First-principles data

NiAs-type magnesium selenide, +1% biaxial strain in the (0001) plane / LAK / V/N: 21.1 Å3/atom
Sn₂CuNiCo [P3m1, #156] / r2SCAN meta-GGA / unit cell dimension a: 4.175 Å / lattice parameter c: 5.148 Å / ρ: 8.943 g cm⁻³ / mean nearest-neighbour distance: 2.510 Å / d_min(Cu–first shell): 2.565 Å / largest Cu–ligand distance in the first coordination shell: 2.897 Å
Pb₂CdZnP₃As [P1, #1] / MACE-MPA-0 (machine-learned potential) / V/N: 26.9 Å3/atom
Mo₆NbTa [P4/mmm, #123] / BEEF-vdW / average DOS within approximately ±0.2 eV of the Fermi level: 0.501 states/eV per atom
Na3SbS4 [P-43m] / PET-OMAD-S (machine-learned potential) / bulk modulus K: 23 GPa
B₂NP [P3m1, #156], -1.5% biaxial strain in the (11-20) plane / WC / E(ε) − E(0): 7.655 meV atom⁻¹ / avg. in-plane stress (+ = tension): -9.516 GPa
Cs4ZnP2 [R-3m], +1.6% biaxial strain in the (0001) plane / DFT (PBEsol) (remark: doubtful) / static k value: 9.8
AlInN₂ [R-3m, #166], +1.6% biaxial strain in the (11-20) plane, other dimensions held / PET-MAD-S 1.6+D3(BJ) (machine-learned potential) / E(ε) − E(0): 8.829 meV atom⁻¹ / avg. in-plane stress (+ = tension): 8.253 GPa
AlAsS₄ [I-4, #82] / HSE06 hybrid DFT / calculated minimum direct band gap: 3.080 eV
VNbTa₂S₈ [Pmm2, #25] / rVV10 / lowest q = 0 optical phonon frequency ν_opt (minus sign if imaginary): 21.61 cm⁻¹
stannite copper cadmium tin selenide [I-42m, #121], +1.5% uniaxial strain along [001] / HSE06 hybrid DFT / calculated bandgap energy: 0.72 eV; vs measured: unstrained Cu2CdSnSe4 (I-42m): band gap 0.89 eV
hexagonal close-packed aluminum, -1.6% uniaxial strain along [0001] / vdW-DF2 / average DOS within approximately ±0.2 eV of the Fermi level: 0.424 states/eV per atom / mean carrier speed at the Fermi energy: 15.29 10⁵ m/s / uniaxial stress σ (positive in tension): -1.008 GPa